Calculated properties

At the rSCAN level, a neutral B interstitial in BaB2S4 (space group Cc) (28-atom cell, from the pure elements) (remark: doubtful: it includes the strain energy of another functional's geometry) shows a formation energy of 2.76 eV. Measurements on MnFe2Si (Fm-3m) find a volume of 10.92 Å³/atom (diffraction). At the DFT-PBEsol level, MnFe2Si (space group Fm-3m) shows a volume of 10.6 Å³ per atom.